DFT results

| Compound | Symmetry | Case | measured | Method | Remark | Result |
|---|---|---|---|---|---|---|
| La-In compound LaIn₆ | #125 | +3% uniaxial strain along [100], other dimensions held | - | PET-OMat-S (machine-learned potential) | - | strain energy 5.081 meV/atom; uniaxial stress (+ tensile, − compressive) 1.840 GPa |
| Be₂KBO₃Cl₂ | #155 | - | - | SevenNet-l3i5 (machine-learned potential) | - | formation enthalpy -2.4 eV per atom |
| MoSSe | P63mc | - | - | GFN1-xTB (tight binding) | doubtful: it relaxed to a cell whose proportions differ from the given one's by over 8% | effective mass of electrons 0.87 m_0 |
| calcium lutetium chromium oxide CaLuCrO₄ | #63 | - | - | r2SCAN | - | net magnetization 0.0 μ_B/atom |
| BaNi2V2O8 | R-3 | - | volume = 12.55 Å³/atom (diffraction) | PBE+U | - | volume per atom 13 Å^3/atom |
| cinnabar-type HgTe | - | - | HgTe (zinc blende, F-43m): highest zone-centre phonon = 116 cm⁻¹ (film, 1.5 K, resonant Raman scattering) | LDA | without LO-TO splitting | maximum zone-center phonon frequency (no LO-TO splitting) 171 1/cm |
| Pd-Au-Cu-Sn compound PdAu₄Cu₃Sn₄ | #12 | -1.6% uniaxial strain along [010] | - | LDA | - | DOS within ~0.4 eV of E_F 0.315 states/eV per atom; strain energy 1.974 meV/atom; uniaxial stress (+ tensile, − compressive) -2.080 GPa |
| scandium gallium indium oxide ScGaIn₂O₆ | #146 | - | - | PET-OMat-S+D3(BJ) (machine-learned potential) | - | volume per atom 12 Å^3/atom |
| ordered Ge₁.₅Si₁.₅N₄ | #44 | +2% biaxial strain in the (001) plane | - | PET-OMAD-S (machine-learned potential) | - | strain energy 11.00 meV/atom; mean in-plane stress (negative in compression) 9.281 GPa |
| orthorhombic NiGe | Pnma | -1% biaxial strain in the (001) plane | - | LDA | - | theoretical bandgap 0.0 eV |
| C | Fd-3m | - | band gap = 5.47 eV (diamond, undoped) | HSE06 | - | theoretical bandgap 5.3 eV |
| Zr₃Te₂S | #155 | - | - | r2SCAN | without LO-TO splitting | maximum zone-center phonon frequency (no LO-TO splitting) 254 1/cm |